Calculated properties

crystal, space group, case, functional, remark, highest Γ-point phonon frequency [cm-1], experiment
Mg2CdZnO4, P4mm, -, GGA-PBE, without LO-TO splitting, 555, -
HfCrN₂, #187, keeping the HfTiN₂ lattice, SevenNet-l3i5 (machine-learned potential), without LO-TO splitting, 635, -
KLaSn2O6, Pmm2, -, MACE-MPA-0 (machine-learned potential), without LO-TO splitting, 704, -
1T-TiTe₂, -, keeping the ZrTe₂ lattice, PBE+D3(BJ), without LO-TO splitting, 245, -
In₅PNSb₃, #160, -, PET-MAD-S 1.6 (machine-learned potential), without LO-TO splitting, 518, -
sulvanite-type Cu₃TaSe₄, -, +2.4% axial strain in the [111] direction, GGA-PBEsol, without LO-TO splitting, 279, -
CoCuAl₂, #99, -, MACE-MPA-0 (machine-learned potential), without LO-TO splitting, 319, -
LaSc, #123, ε_biax = +2% in the (001) plane, PET-OMat-S (machine-learned potential), without LO-TO splitting, 156, -
NbW₃Se₈, #187, -, GFN1-xTB (tight binding), without LO-TO splitting, 309, -
Al₂NP, #156, ε_biax = +1.2% in the (0001) plane, PET-OMat-S (machine-learned potential), without LO-TO splitting, 626, -
SrAl₂HfO₆, #155, -, GGA-PBEsol, without LO-TO splitting, 781, -
ordered Hf₀.₅Zr₀.₅Se₂, #164, "(0001) plane strained biaxially by +2%, remaining dimensions unchanged", PBE+D3(BJ), without LO-TO splitting, 246, -
ZrGe₂O₆, #21, -, SevenNet-0 (machine-learned potential), without LO-TO splitting, 966, -
wurtzite GaAs, #186, -, PET-OMat-S (machine-learned potential), without LO-TO splitting, 252, "GaAs (P63mc): highest zone-centre phonon = 267 cm⁻¹ (nanostructure, Raman scattering at room temperature)"
ordered TlGaSe₀.₅Te₁.₅, #42, -, PET-MAD-S 1.6 (machine-learned potential), without LO-TO splitting, 246, -
tetragonal TiH₂, -, ε_biax = -1% in the (110) plane, GGA-PBEsol, without LO-TO splitting, 1386, -
CaMg2As2, P-3m1, "+1.6% biaxial strain in the (0001) plane, other dimensions held", GGA-PBEsol, without LO-TO splitting, 267, -
Ru₃RhN, #221, -, DFT-LDA, without LO-TO splitting, 436, -
A-type Y2O3, P-3m1, -, GGA-PBEsol, without LO-TO splitting, 505, "Y2O3 (Ia-3): highest zone-centre phonon = 592 cm⁻¹ (powder, Raman)"
B2 MgLa, #221, -, GGA-PBE, without LO-TO splitting, 194, -
TaWCO, #156, -, PET-OMAD-S (machine-learned potential), without LO-TO splitting, 755, -
Cs₂Zn₃N₂O, #191, -, MACE-MPA-0 (machine-learned potential), without LO-TO splitting, 752, -
cubic perovskite GeTiO₃, -, -, GGA-PBE, without LO-TO splitting, 548, -
ordered Sn₀.₂₅Ge₀.₇₅, #164, ε_biax = +3% in the (0001) plane, GGA-PBEsol, without LO-TO splitting, 259, -